Computed values

When ordered ZnS0.75Se0.25 (P3m1) (+1.5% equibiaxial strain in (11-20), other strain components zero) is calculated with GGA-PBEsol, the ⟨d_NN⟩ is 2.360 Å, the shortest S–neighbor distance in the first coordination shell is 2.344 Å and the longest S–neighbour distance in the first coordination sphere is 2.366 Å.

We ran GLLB-SC on AuScO2 (P63/mmc) (+3% biaxial strain in the (0001) plane) and found that its hole effective mass (harmonic mean over directions) is 0.896 m0.

When Tl5RbCl5Br (Pmmm) ((001) in-plane biaxial strain of -2.4%) is calculated with GGA-PBE, the a is 4.545 Å, the unit-cell parameter b is 6.477 Å, the lattice constant c is 14.32 Å, the mass density is 5.376 g/cc, the ⟨d_NN⟩ is 3.239 Å and the shortest Rb–neighbor distance in the first coordination shell is 3.239 Å.

When Zn5SeTe4 (R3m) is calculated with GGA-PBE, the calculated energy gap is 0.59 eV.

When Cs2TlInF6 (Fm-3m) (using the Cs2TlFeF6 cell parameters) is calculated with GGA-PBE, the ⟨d_NN⟩ is 2.390 Å and the mean bond length between the In site and its 6 nearest neighbours is 2.093 Å.

We ran vdW-DF-cx on AlB7N8 (Imm2) (at 1.5 GPa) and found that its calculated energy gap is 2.45 eV.

We ran r²SCAN on Cs3As (Fm-3m) and found that its enthalpy of formation is -0.40 eV atom⁻¹.

When ZrTi2MoSi8 (C222) is calculated with SevenNet-0 (machine-learned potential), the lowest optical phonon frequency at Γ (imaginary shown as negative) is 107.1 cm^-1.

When ZnSiN2 (R3m) (external pressure of 3 GPa) is calculated with HSE06@PBE, the calculated lowest direct bandgap is 2.274 eV.

When VTa2NbC4 (Pmm2) is calculated with r²SCAN, the calculated energy gap is 0.00 eV.

We ran SevenNet-l3i5 (machine-learned potential) on Sr3HfZrO7 (I4mm) and found that its cell volume per atom is 15.2 Å³/atom.

We ran GGA-PBEsol on InNbO4 (P-4m2) (external pressure of 6 GPa) (remark: doubtful) and found that its conduction-band effective mass is 0.67 m0.

We ran r²SCAN on CoSi (Fm-3m) and found that its mean density of states in a window of roughly ±0.2 eV centred on E_F is 0.648 states/eV per atom and its Fermi velocity averaged over the Fermi surface is 4.888 10⁵ m/s.

When InAl2 (I4/mmm) is calculated with GGA-PBE, the mean density of states in a window of roughly ±0.2 eV centred on E_F is 0.447 states/eV per atom.

When GaScSi2O7 (C2) is calculated with SevenNet-l3i5 (machine-learned potential) (remark: without LO-TO splitting), the highest Γ-point phonon frequency is 1091 cm^-1.

We ran MACE-MPA-0 (machine-learned potential) on Li3Hg (Fm-3m) ((110) in-plane biaxial strain of +0.8%) and found that its E(ε) − E(0) is 0.365 meV/atom and its mean in-plane stress σ_∥ (positive = tensile) is 0.408 GPa.

We ran r²SCAN on TiFe (Pm-3m) ((001) in-plane biaxial strain of +1.2%) (remark: without LO-TO splitting) and found that its highest Γ-point phonon frequency is 251 cm^-1.

We ran MACE-MPA-0 (machine-learned potential) on hexagonal-diamond Ge and found that its cell volume per atom is 23.6 Å³/atom. As measured, Ge (Fd-3m) has a volume of 22.63 Å³/atom (diffraction).

When SnS (F-43m) is calculated with r²SCAN (remark: doubtful: it includes the strain energy of another functional's geometry), the enthalpy of formation is -0.11 eV atom⁻¹. Experiment gives SnS (Pnma) a formation enthalpy of -100 kJ/mol (298 K).

When Mg2ZnO3 (P-3m1) (+2% biaxial strain in the (0001) plane) is calculated with GGA-PBEsol, the a is 3.547 Å, the lattice constant c is 12.57 Å, the mass density is 3.929 g/cc, the ⟨d_NN⟩ is 2.048 Å, the shortest O–neighbor distance in the first coordination shell is 2.048 Å and the longest O–neighbour distance in the first coordination sphere is 2.124 Å.

We ran GGA-PBEsol on Mo3Ru6Ni (P3m1) and found that its mean density of states in a window of roughly ±0.2 eV centred on E_F is 1.066 states/eV per atom.

We ran PET-OMAD-S (machine-learned potential) on Co3NiSi8 (C2/m) and found that its cell volume per atom is 12.6 Å³/atom.

We ran GGA-PBE on YAl2Si2 (P-3m1) (external pressure of 8 GPa) and found that its density of states at the Fermi level is 0.316 states/eV per atom.

We ran GGA-PBEsol on a sheet of NbCoTe2 (+1% biaxial strain in its plane) (remark: without LO-TO splitting) and found that its highest Γ-point phonon frequency is 304 cm^-1.